Computed values

At the r2SCANh level, CuZn2GaSe4 in #17 shows a heat of formation of -0.77 eV/atom.
At the DFT (PBE) level, K3TlO3 in #12 shows a computed electronic band gap of 1.45 eV.
At the DFT (PBE) level, YCu3O4 in #223 shows a computed electronic band gap of 0.00 eV.
In the lab, B2O3 (P3121) shows a volume of 9.05 Å³/atom (diffraction). At the r2SCAN0 level, B2O3 in P32 shows a volume of 7.2 Å³ per atom.
Experiment gives CrB (Cmcm) a bulk modulus of 269 GPa (powder, X-ray diffraction under hydrostatic compression). At the DFT (PBE) level, tetragonal CrB in I41/amd shows a bulk modulus B_0 of 303 GPa.
According to r2SCAN+rVV10, Mn2CrHf2N5 in R3m has a crystal density of 9.01 g/cm³ and an atomisation energy per atom of 6.05 eV/atom.
According to DFT (r2SCAN), YGe3 in #63 has a heat of formation of -0.47 eV/atom.
At the r2SCAN+U level, RbNiO2 in Pna21 shows a crystal density of 4.51 g/cm³ and an E_compound − E_competing phases of 63 meV/atom.
At the r2SCAN+U level, LiMnF4 in P1 (remark: the magnetic order is undecided) shows a maximum magnetic moment on an individual atom of 3.28 μ_B, a J_s of 0.40 T and an energy by which FM order is favored over the best competing order of 0.0 meV per magnetic atom.
Experimentally, Ca(OH)2 (portlandite, P-3m1) has a density of 2.24 g/cm³. According to r2SCAN+D3, Ca(OH)2 in Pca21 has a crystal density of 2.64 g/cm³.
According to DFT (r2SCAN), CsRbHfO3 in #11 has a heat of formation of -2.70 eV/atom.
According to DFT (r2SCAN), NbVO5 in #85 has a volume of 13.2 Å³ per atom.
At the DFT (r2SCAN) level, FeCo2Ir2 in #166 shows a crystal density of 14.52 g/cm³, an atomisation energy per atom of 5.66 eV/atom and a Fermi-level density of states of 0.753 per eV per atom.
When UO2(OH)2 (Pbca) is measured, the volume is 12.59 Å³/atom (diffraction). At the r2SCAN+rVV10 level, uranyl hydroxide in #166 shows a volume of 10.9 Å³ per atom.
At the r2SCAN+rVV10 level, MnVI4 in #74 shows a heat of formation of -0.83 eV/atom.
At the hybrid DFT (HSE06) level, antimony selenoiodide in #62 shows a computed direct gap E_g^dir of 2.09 eV.
At the r2SCAN+U level, MnV4O5 in #71 shows a heat of formation of -2.09 eV/atom.
At the DFT (r2SCAN) level, ScOsGa2 in P4/mmm shows a volume of 16.2 Å³ per atom.
According to DFT (r2SCAN), ScHSe in #187 has a crystal density of 4.98 g/cm³, an E_compound − E_competing phases of -52 meV/atom and an atomisation energy per atom of 4.38 eV/atom.
According to DFT (r2SCAN), GdMo2SiC in #63 has a heat of formation of -0.46 eV/atom.
At the r2SCAN with spin-orbit coupling level, Sr2LaOsO6 in P21/c shows a magnetic canting angle θ of 2.97 ° and a weak ferromagnetic moment per magnetic atom of 0.141 μ_B.
Experimentally, SiC (F-43m) has an electronic permittivity of 6.52 (3C, index squared extrapolated to zero photon energy, refractive index extrapolation). At the HSE06, on the structure from r2SCAN level, 3C-silicon carbide shows an optical dielectric constant ε_∞ calculated with HSE06 of 6.39.
According to mBJ, cadmium orthovanadate in #12 has a mBJ-calculated energy gap E_g of 3.67 eV.
According to r2SCAN+D4, (CO2)(C3N3Cl3) in #44 has a heat of formation of -0.34 eV/atom.